Task: estimate the GGA-PBE result for a sheet of MoSeS.
Answer: calculated E_gap 0.00 eV

Task: estimate the GGA-PBE result for HfGeSi₄N₈ (I4̄).
Answer: calculated maximum gap around the Fermi energy 2.447 eV and calculated energy separation between the highest filled and lowest empty states 2.447 eV

Task: estimate the vdW-DF-cx result for Al₈Cr₄Th (I4/mmm).
Answer: DOS within ~0.4 eV of E_F 0.787 states/eV per atom, DOS spin polarization near E_F -4.40 % and maximum spin magnetic moment on a single atom 0.372 Bohr magnetons

Task: estimate the r2SCAN+rVV10 result for a thin film exposing the (112̄0) face of BiTlTe₂ (about 11 Å thick, with Sc for the outermost Bi).
Answer: E_vac − E_CBM 4.07 eV

Q: What does GGA-PBEsol give for a 2D slab of HfS₂?
A: The ionization potential (IP) is 6.31 eV.

Q: What does r²SCAN give for cubic TiSrO₃?
A: The lattice constant a is 3.907 Å.
As measured, TiSrO3 (Pm-3m) has a = 3.9 Å (cubic).

Q: What does GGA-PBEsol give for Ge₃Sn₂SiN₈ (Pm)?
A: The average volume per atom is 13.2 Å3/atom.

Q: What does rev-vdW-DF2 give for ZrTaSnSe6 (P3m1) (remark: doubtful)?
A: The DOS within ~0.4 eV of E_F is 0.292 states/eV per atom.

Q: What does GGA-PBEsol give for LaRh2InSb (I4mm)?
A: The calculated E_gap is 0.00 eV.

Task: estimate the BLYP result for the Ni₂PtFe (110) surface (Imma) (8.5 Å film).
Answer: DOS within ~0.2 eV of E_F 0.823 states/eV per atom, DOS spin polarization near E_F -62.21 % and maximum spin magnetic moment on a single atom 3.075 Bohr magnetons

Q: What does LDA give for the (100) surface of α-cristobalite-like CO2 (P41212) (4.0 Å film)?
A: The E_vac − E_CBM is 3.63 eV.

Task: estimate the GGA-PBEsol result for Au₂Ti (I4/mmm).
Answer: DOS within ~0.4 eV of E_F 0.687 states/eV per atom, DOS spin polarization near E_F 18.94 % and maximum spin magnetic moment on a single atom 0.228 Bohr magnetons

Q: What does GGA-PBEsol give for BaPbF2ClI (Pm)?
A: The maximum zone-centre vibrational frequency of the computational cell is 277.3 cm-1.

Task: estimate the GGA-PBEsol result for In substituting for Mo (next to 5 S and 1 Se) in W2Mo2S5Se3 (Cm) (1 in 4) (remark: doubtful).
Answer: total magnetic moment per cell 0.158 Bohr magnetons and maximum spin magnetic moment on a single atom 0.053 Bohr magnetons

Q: What does GGA-PBE give for AgLiSe (F-43m)?
A: The incompressibility is 46 GPa.

Q: What does optB86b-vdW give for wurtzite ZnS (P63mc)?
A: The calculated E_gap is 2.15 eV.
Experimentally, ZnS (P63mc) has a band gap of 3.91 eV (2H, 2 K, gap at Gamma).

Q: What does GGA-PBEsol give for a Sb-on-Se substitution (Sb_{Se}) in MnSe (C2/m) (under +2% of biaxial strain in the (11-20) plane, 1 in 18)?
A: The substitutional energy is 1.93 eV.

Task: estimate the GGA-PBEsol result for the Si (001) surface (6.8 Å film, hydrogen-capped).
Answer: ionization potential (IP) 5.24 eV

Q: What does GFN1-xTB (tight binding) give for neutral Li at an interstitial site (Liᵢ) in TiO₂ (Pnma) (24-atom cell) (remark: doubtful: it relaxed to a cell whose proportions differ from the given one's by over 8%)?
A: The calculated maximum gap around the Fermi energy is 2.150 eV and the calculated energy separation between the highest filled and lowest empty states is 0.000 eV.
In experiments on undoped TiO2 (anatase, I41/amd), the band gap is 3.2 eV.

Task: estimate the GGA-PBE result for a neutral Ti-on-Zr antisite defect (Ti_{Zr}) in ordered Zr₀.₅Ti₀.₅C (R3̄m) (28-atom cell, from the pure elements) (remark: doubtful: it includes the strain energy of another functional's geometry).
Answer: formation energy E_f -0.03 eV

Q: What does GGA-PBE give for the (100) surface of InAlO3 (C2/m) (18.9 Å film)?
A: The ionization potential (IP) is 6.63 eV.

Task: estimate the LDA result for the (100) surface of monoclinic InGaO3 (C2/m) (12.7 Å film).
Answer: E_vac − E_CBM 5.28 eV

Q: What does GGA-PBE give for the (110) surface of TiGeSi (F222) (8.5 Å film)?
A: The average nearest-neighbour interatomic distance is 2.548 Å, the slab thickness d between the centres of the outermost atoms is 7.614 Å and the minimum distance between any two atoms is 2.505 Å.

Task: estimate the HSE06@PBE result for a 2D slab of ordered In₀.₇₅Ga₀.₂₅Se (Cm) (1 layer).
Answer: calculated minimum vertical band gap 2.435 eV

Q: What does GGA-PBE give for the (010) surface of Ca2PbO4 (Pbam) (9.9 Å film)?
A: The ionization potential (IP) is 5.24 eV.

Task: estimate the r²SCAN result for Ta₂ZrC₃ (P3̄m1).
Answer: DOS within ~0.4 eV of E_F 0.264 states/eV per atom

Q: What does GGA-PBEsol give for the InFe₂Sb (100) surface (P2₁) (5.0 Å film)?
A: The average nearest-neighbour interatomic distance is 2.470 Å, the slab thickness d between the centres of the outermost atoms is 4.411 Å and the minimum distance between any two atoms is 2.317 Å.

Task: estimate the r²SCAN result for ordered InP₀.₂As₀.₈ (R3m).
Answer: lattice constant a 4.291 Å and c lattice constant 52.54 Å

Task: estimate the GGA-PBE result for the ordered MgS₀.₅Se₀.₅ (112̄0) surface (R3m) (14.2 Å film).
Answer: E_vac − E_CBM 3.54 eV

Task: estimate the LDA result for the Sn₂Ni₂ZrHf (112̄0) surface (R3m) (4.2 Å film).
Answer: E_vac − E_CBM 4.11 eV

Q: What does rigid-ion Morse (force field) give for the (001) surface of rutile SnO2 (P42/mnm) (8.0 Å film)?
A: The γ_surf is 2.57 J/m^2.

Task: estimate the PBE0 result for ZnMg₂O₃ (P3̄m1).
Answer: calculated maximum gap around the Fermi energy 5.715 eV and calculated energy separation between the highest filled and lowest empty states 5.715 eV